crystal & symmetry & method & result & experiment \\
\hline
oxovanadium(V) phosphate (VPO5) & No. 15 & PET-OMAD-S (machine-learned potential) & volume 11.5 Å³/atom & VPO5 (Pnma): volume 11.87 Å³/atom (diffraction) \\
Mn2PdNiSb2 & R3m & MACE-MPA-0 (machine-learned potential) & shear modulus (Hill average) 36.39 GPa; Young's modulus (Hill average) 97.04 GPa; elastic constant C11 145.1 GPa; elastic constant C12 71.60 GPa; elastic constant C13 70.59 GPa; elastic constant C33 158.0 GPa & - \\